Calculated properties

We ran PET-OMat-S (machine-learned potential) on Ta5Cr4Ni in P4/mmm and found that its bulk modulus B is 210 GPa.

When BaZnGa2Ge in I-4m2 is calculated with PBEsol+D3 (remark: doubtful: it includes the strain energy of another functional's geometry), the E_form is -0.41 eV/atom.

We ran vdW-DF2 on Cs3K2AuAs2 in R-3m and found that its computed minimum direct energy gap is 1.062 eV.

When FeNi2Ag in P4/mmm is calculated with SevenNet-0 (machine-learned potential) (remark: doubtful: it relaxed to a cell whose proportions differ from the given one's by over 8%), the Voigt–Reuss–Hill shear modulus is 44.96 GPa, the E_VRH is 116.7 GPa, the elastic stiffness coefficient c11 is 137.5 GPa, the elastic stiffness coefficient c12 is 88.14 GPa, the elastic stiffness coefficient c13 is 70.97 GPa and the elastic stiffness coefficient c33 is 131.9 GPa.

When cubic BaMoO3 is calculated with WC, the near-Fermi-level density of states (DOS, window half-width ≈ 0.2 eV) is 0.376 states/eV per atom, the Voigt–Reuss–Hill shear modulus is 101.4 GPa, the E_VRH is 259.8 GPa, the elastic stiffness coefficient c11 is 360.1 GPa, the elastic stiffness coefficient c12 is 116.5 GPa and the elastic stiffness coefficient c44 is 89.72 GPa. Experiment gives it a shear modulus of 94 GPa (cubic perovskite).

When KHSe in P2_1/m is calculated with BEEF-vdW (remark: doubtful: it relaxed to a cell whose proportions differ from the given one's by over 8%), the electron effective mass m* is 0.37 m₀.

We ran r2SCAN meta-GGA on As2TeO6 in Cmce and found that its harmonic average of the effective mass of holes over crystal directions is 2.464 m₀ and its median energy of optical transitions is 8.147 eV.

When V7Ag in I4/mmm is calculated with MACE-MPA-0 (machine-learned potential), the lowest q = 0 optical phonon frequency ν_opt (minus sign if imaginary) is 105.9 1/cm.

We ran HSE06 hybrid DFT on TlPtBiO6 in P312 (under biaxial strain of +1.6% in the (10-10) plane) (remark: doubtful) and found that its computed minimum direct energy gap is 1.081 eV.

When Pd5Cu3 in P4/mmm (sheared by +1.5% between the [100] and [001] axes) is calculated with HSE06 hybrid DFT, the near-Fermi-level density of states (DOS, window half-width ≈ 0.2 eV) is 0.414 states/eV per atom, the E(ε) − E(0) is 0.836 meV/atom and the shear stress is 1.297 GPa.

When NaCuCoTeSe in P3m1 is calculated with DFT (PBEsol), the near-Fermi-level density of states (DOS, window half-width ≈ 0.4 eV) is 0.836 states/eV per atom and the near-EF spin polarization is -43.07 %.

When C6H8N8Se8 in C2/m (at 3 GPa) is calculated with rVV10, the volume per atom is 12.6 A^3/atom.

When NiPt3O8 in P-3m1 (under biaxial strain of +2.25% in the (0001) plane) is calculated with B3PW91, the computed minimum direct energy gap is 2.309 eV.

When NaNbO3 in P4mm is calculated with rSCAN, the computed minimum direct energy gap is 2.860 eV. In the lab, NaNbO3 (Pbcm) shows a smallest direct gap of 4.45 eV (295 K, spectroscopic ellipsometry).

When InMgSb in R3m (under biaxial strain of -3.6% in the (0001) plane) is calculated with WC, the computed energy gap is 0.00 eV.

We ran r2SCAN meta-GGA on Mn2Sn in P-62m (constrained to the Mn2Ge lattice) and found that its near-Fermi-level density of states (DOS, window half-width ≈ 0.2 eV) is 0.373 states/eV per atom, its near-EF spin polarization is -27.41 % and its maximum local spin moment is 3.072 Bohr magnetons.

When Be8HfTa3 in Fmmm is calculated with DFT (PBEsol), the volume per atom is 11.6 A^3/atom.

When CuPS2 in R3m is calculated with DFT (PBEsol), the near-Fermi-level density of states (DOS, window half-width ≈ 0.2 eV) is 0.245 states/eV per atom and the mean carrier speed at the Fermi energy is 2.698 10⁵ m/s.

When Y2AuPd3 in P4mm (uniaxially strained by +1.5% along [100]) is calculated with PET-OMat-S (machine-learned potential), the volume per atom is 19.9 A^3/atom.

When ordered Ta0.5Nb0.5C in P-6m2 is calculated with optB88-vdW, the volume per atom is 11.3 A^3/atom.

We ran optB88-vdW on AgPbSeF in P4/nmm (remark: doubtful) and found that its electron effective mass m* is 0.82 m₀.

When SnMo3S2Se6 in P-6m2 is calculated with r2SCAN+D3(BJ), the E_form is -0.57 eV/atom.

When WRe4Al in F-43m is calculated with r2SCAN meta-GGA, the lowest q = 0 optical phonon frequency ν_opt (minus sign if imaginary) is 60.52 1/cm.

When Rb2Cu2STe in Amm2 (uniaxial [010] strain of +3%, laterally clamped) is calculated with DD-RSH-CAM, the computed minimum direct energy gap is 3.559 eV.